Computed values

When the (101) surface of MgAs2Se4 (C2/m) is calculated with r2SCAN meta-GGA, the E_surf is 0.12 J m-2.

We ran r2SCAN+rVV10 on ordered Sb2Se0.5S2.5 (#31) and found that its V/N is 25.1 Å³/atom.

When Fe2TlTe2 (#65) is calculated with r2SCAN meta-GGA, the density ρ is 7.37 g/cc and the E_coh is 3.34 eV atom⁻¹.

We ran Boltzmann equation in r2SCAN on CdAl4P4S (R3m) (temperature: 300) and found that its average κL (r2SCAN, 300 K) is 21.5 W/mK, its minimum over directions of the lattice thermal conductivity κl at 300 K from r2SCAN Boltzmann transport is 7.03 W/mK, its κL,max/κL,min at 300 K (r2SCAN, BTE) is 4.09, its r2SCAN BTE mode-averaged phonon linewidth normalized by frequency at 300 K is 0.57 % and its fractional contribution of intermode tunnelling to κph at T = 300 K from the phonon Boltzmann equation in r2SCAN is 0.61 %.

We ran r2SCAN meta-GGA on Na3P (#225) and found that its V/N is 20.8 Å³/atom. Measurements on Na3P (P63/mmc) find a volume of 23.32 Å³/atom (165 K, diffraction).

We ran r2SCAN meta-GGA on Al2SiO5 (#59) and found that its calculated energy gap is 6.16 eV. In experiments on Al2SiO5 (Pnma), the band gap is 9.1 eV (single crystal, XPS valence edge plus core-level electron energy loss onset).

We ran r2SCAN meta-GGA on Ta2Ti2O9 (#12) and found that its K0 is 118 GPa.

We ran r2SCAN meta-GGA on the (100) surface of NbMo6N4 (C2/m) and found that its E_surf is 2.01 J m-2.

When Au3Ir2La (#191) is calculated with r2SCAN meta-GGA, the density ρ is 15.77 g/cc, the energy relative to the most stable decomposition products is 340 meV per atom, the E_coh is 4.90 eV atom⁻¹ and the density of states at the Fermi energy is 0.81 per eV per atom.

We ran r2SCAN meta-GGA on SnHf2B (#194) and found that its V/N is 18.6 Å³/atom.

We ran r2SCAN+D4 on Hf2AsSe2 (R-3m) and found that its formation energy per atom is -1.37 eV atom⁻¹.

We ran HSE06, with r2SCAN's spin-orbit correction on In2Si2O7 (P41212) (wavelength: 248, thickness: 2000, diameter: 80, bias: 5, gap: HSE06, bands: semilocal) and found that its calculated absorber energy bandgap (Eg) in the photodiode is 4.70 eV.

When chalcopyrite InCuTe2 is calculated with an optimally tuned hybrid (PBE-based, with a spin-orbit correction), the calculated difference between the minimum direct gap and the fundamental gap with the optimally tuned hybrid functional is 0.00 eV.

When Ta3MgCu4O12 (#146) (temperature: 300) is calculated with r2SCAN+U, the r2SCAN+U BTE 4ph share of heat-carrying phonon scattering at T = 300 K is 8.6 % and the mean free path at which the normalized cumulative κph reaches 0.5 at 300 K in r²SCAN+U BTE calculations is 46.1 nm.

We ran r2SCAN meta-GGA on MgZr2Te3 (R-3m) and found that its magnetic moment is 0.00 μ_B/atom.

We ran HSE06 hybrid DFT on half-Heusler NiTiGe and found that its calculated energy gap is 0.85 eV.

We ran Boltzmann equation in r2SCAN+rVV10 on NaAlSn5 (Cmc21) and found that its r2SCAN BTE mode-averaged phonon linewidth normalized by frequency at 300 K is 16.43 %.

We ran HSE06 hybrid DFT on Ba2MgB6O12 (R-3) and found that its high-frequency dielectric constant is 2.72, its lowest zone-center optical phonon frequency is 93 1/cm and its ω_max(Γ) with LO–TO splitting is 1565 1/cm.

We ran r2SCAN meta-GGA on In3Au2 (#194) and found that its magnetic moment is 0.00 μ_B/atom.

When ZnBeO2 (I-42d) (temperature: 300, grain: 20, mass of: Zn, mass: 24.3) is calculated with Boltzmann equation in r2SCAN, with Zn's mass set to 24.3, the average lattice thermal conductivity at 300 K for a grain size of 20 nm (BTE, r2SCAN, atomic mass of one element modified) is 10.52 W/mK.

When GeSb2O5 (Cmc21) is calculated with r2SCAN+rVV10, the formation energy per atom is -1.56 eV atom⁻¹.

When Zr2MgN3 (#15) is calculated with r2SCAN meta-GGA, the V/N is 11.6 Å³/atom.

We ran strained cells' levels (r2SCAN, without spin-orbit coupling) on Ag2ZnO2 (P21/c) and found that its conduction-band deformation potential is 3.7 eV.

When SnGaCsS4 (#13) is calculated with HSE06 hybrid DFT, the calculated minimum vertical gap between the valence and conduction bands is 2.69 eV and the calculated band gap in the presence of spin-orbit coupling is 2.41 eV. In the lab, SnGaCsS4 (β, cubic, Pa-3) shows a band gap of 3.0 eV and a band gap of 2.75 eV.

When SnInAu2Li4 (#115) is calculated with r2SCAN meta-GGA, the ΔR between polarizations at 633 nm is 4 points.

We ran r2SCAN meta-GGA on Th4C3As (#166) and found that its calculated energy gap is 0.00 eV.

When InNaGeSe4 (#82) is calculated with r2SCAN+rVV10, the density ρ is 4.54 g/cc, the energy relative to the most stable decomposition products is 14 meV per atom and the E_coh is 3.36 eV atom⁻¹.

We ran r2SCAN+D4 on Ga2Ge2SeS (R3m) and found that its rigidity modulus is 24 GPa and its Young's modulus of elasticity is 60 GPa.

When BaHfSe3 (P21/c) is calculated with r2SCAN meta-GGA, the magnetic moment is 0.00 μ_B/atom.

When GaYLuSbO7 (#15) is calculated with HSE06 hybrid DFT, the calculated minimum vertical gap between the valence and conduction bands is 4.99 eV.

When alpha-Ta5Si3 (#140) (spin-orbit: if heavy) is calculated with the Boltzmann equation for a metal (on r2SCAN's electron-phonon coupling, with PBEsol's spin-orbit correction), the electron-phonon resistivity ρe-ph at T = 300 K is 32.25 μΩ-cm, the ρph(300 K) along the best-conducting direction (r2SCAN, SOC-corrected where applicable) is 31.66 μΩ-cm, the maximum-to-minimum directional resistivity ratio from r2SCAN with any spin-orbit coupling correction is 1.06, the r2SCAN electron mean free path at 300 K, including any spin-orbit correction is 6.0 nm, the r2SCAN Drude scattering time τ of electrons at 300 K, including any SOC correction is 11.6 fs and the r2SCAN resistivity of a square wire of width 8 nm at 300 K, including any spin-orbit correction is 53.5 μΩ-cm. In experiments on it, the resistivity is 108 μΩ cm.

When Al5La3O12 garnet is calculated with r2SCAN meta-GGA, the calculated energy gap is 4.12 eV.